According to DFT-HSE06, Cu3Li (#166) has a theoretical band gap of 0.00 eV.
According to DFT-HSE06, monoclinic zinc molybdenum oxide has a theoretical band gap of 3.53 eV. When it is measured, the band gap is 3.17 eV (powder, diffuse reflectance).
At the r2SCAN+D3(BJ) level, zinc aluminate spinel (#227) (uniaxially strained by -2.25% along [111]) shows a theoretical band gap of 4.77 eV.
At the HISS level, ZrNbW2C2 (Pm) shows a theoretical band gap of 0.00 eV.